In4PAs3 [P3m1], neutral As vacancy (site 2 of 3), 32-atom cell, from the pure elements
functional: PBE+D3(BJ)
remark: doubtful: it includes the strain energy of another functional's geometry
energy of formation: 2.49 eV

BiIn2 [P6_3/mmc], (10-10) surface, slab thickness = 9.5 Å
functional: DFT (LDA)
remark: doubtful: it includes the strain energy of another functional's geometry
surface energy γ: 0.48 J/m^2

MoS2Se2V [P3m1], substitutional phosphorus on the sulfur site (next to 3 Mo), 1/8 substitution
functional: PBE+D3(BJ)
a-axis lattice constant: 3.226 angstrom
c-axis length: 11.95 angstrom
average distance from the impurity site to the 3 nearest atoms: 2.408 angstrom
relative change in mean atomic volume: -0.806 %

AlB4InN6 [Cm]
functional: DFT (PBE)
remark: doubtful: it includes the strain energy of another functional's geometry
ΔH_mix relative to InAl5N6 (Cm) and InB5N6 (Cm): 168.4 meV/atom

LaPt4Si4Y [Cmmm], neutral silicon-on-platinum antisite defect (site 1 of 2), 30-atom simulation cell
functional: DFT (r2SCAN)
density of states N(E) averaged over approximately E_F ± 0.4 eV: 0.351 states/eV per atom

Ni2Se2Tl [I4/mmm], (100) surface, slab thickness = 7.6 Å
functional: DFT (PBEsol)
theoretical E_g: 0.00 eV
measured: bulk Ni2Se2Tl (I4/mmm): band gap = 0 eV (a metal, no gap)

AsB2InP2 [I-4m2], substitutional tellurium on the phosphorus site, 1/10 substitution
functional: DFT (PBEsol)
a-axis lattice constant: 3.534 angstrom
c-axis length: 15.95 angstrom
average distance from the impurity site to the 2 nearest atoms: 2.403 angstrom
relative change in mean atomic volume: 2.879 %

Li2TaNbO6 [R-3]
functional: RPBE
m_e*: 0.62 mₑ

CO4Si [I4_1md], substitutional gallium on the carbon site, 25% Ga-doped
functional: DFT (PBEsol)
theoretical largest spacing between adjacent energy levels near the Fermi level: 2.192 eV
theoretical E_LUMO − E_HOMO: 0.000 eV

Ga4S3Se [Cm], ultrathin sheet, 1-layer slab
functional: HSE03
theoretical E_g: 3.10 eV

InAlN2 [P3m1], Sn substituting for Al, under +1.6% of biaxial strain in the (0001) plane (on the ordered crystal's own axes), 1 in 9
functional: DFT (PBEsol)
a-axis lattice constant: 3.360 angstrom
c-axis length: 5.466 angstrom
average distance from the impurity site to the 4 nearest atoms: 2.145 angstrom
relative change in mean atomic volume: 1.284 %

CuMgO3Zn [P3m1]
functional: DFT (r2SCAN)
theoretical E_g: 0.00 eV